Calculated properties

formula  space group  case  functional  result  measured
Bi₂ScSbSe₆  R3m, no. 160  -  DFT (LDA)  average electron effective mass 0.25 m0  -
tungstia  Pm3̄m, no. 221  -2% [001] uniaxial strain  DFT-PBE  computed band gap 0.55 eV  WO3 (P21/c): band gap = 2.7 eV (n-type)
MgCdSSe  P3m1  -  DFT-r2SCAN  computed band gap 2.24 eV  -
cubic dirubidium selenide  -  at 4 GPa  DFT-PBEsol  V/N 35.2 A^3/atom  Rb2Se (Fm-3m) at ambient pressure: volume = 42.97 Å³/atom (diffraction)
wurtzite beryllium telluride  P6₃mc, no. 186  biaxially strained by -0.75% in the (0001) plane  DFT-PBE  V/N 22.4 A^3/atom  -
SbCoO₃  R3, no. 146  -  DFT-PBE  V/N 12.1 A^3/atom  -
GeBi₂Te₄  -  sheet  PET-MAD-S 1.6 (machine-learned potential)  min. optical phonon freq. at Γ (imag. as negative) 27.90 cm⁻¹  -
calcium dichloride  Fm3̄m, no. 225  -  DFT-PBE  V/N 25.6 A^3/atom  CaCl2 (Pnnm): volume = 28.09 Å³/atom (diffraction)